HSEsol gives the (10-10) surface plane of tin carbide (SnC) in #186 (film thickness: 9.2 Å, termination: H) a calculated smallest valence-to-conduction band gap at the same k-point of 2.710 eV.

revPBE predicts that the (11-20) surface plane of sodium bismuth sulfide (NaBiS2) in #166 (film 8.1 angstroms in thickness) has a calculated smallest valence-to-conduction band gap at the same k-point of 2.119 eV. In experiments on NaBiS2 (alloy, Fm-3m), the band gap is 1.4 eV (nanostructure, optical absorption).

HSE06@PBE predicts that a freestanding sheet of ordered HfSe0.75S1.25 in #8 (number of layers: 2) has a calculated smallest valence-to-conduction band gap at the same k-point of 1.601 eV.

PBE+SOC gives the (0 1 0) surface plane of indium(I) iodide (InI) in #63 (film 18.7 angstroms in thickness) a calculated smallest valence-to-conduction band gap at the same k-point of 1.572 eV.

PBE0@PBE gives the (001) surface of GeSi3 in P2/m (20.1 Å film, hydrogen-capped) a calculated smallest valence-to-conduction band gap at the same k-point of 1.827 eV.

PBE+D3(BJ) predicts that the (11-20) surface plane of magnesium tin nitride (MgSnN2) in #160 (film 5.1 angstroms in thickness) has a calculated smallest valence-to-conduction band gap at the same k-point of 0.260 eV. In experiments on bulk MgSnN2 (alloy, Fm-3m), the band gap is 2.3 eV.

r2SCAN+rVV10 gives a freestanding sheet of indium monotelluride (InTe) in #194 (thickness 1 layer) a calculated smallest valence-to-conduction band gap at the same k-point of 2.074 eV. Experiment gives InTe (P63/mmc) a band gap of 1.8 eV (film, 2 layers, scanning tunnelling spectroscopy).

DFT (LDA) gives the (1 0 0) surface plane of ZrNa4CO6 in #5 (film 4.7 angstroms in thickness) a calculated smallest valence-to-conduction band gap at the same k-point of 2.793 eV.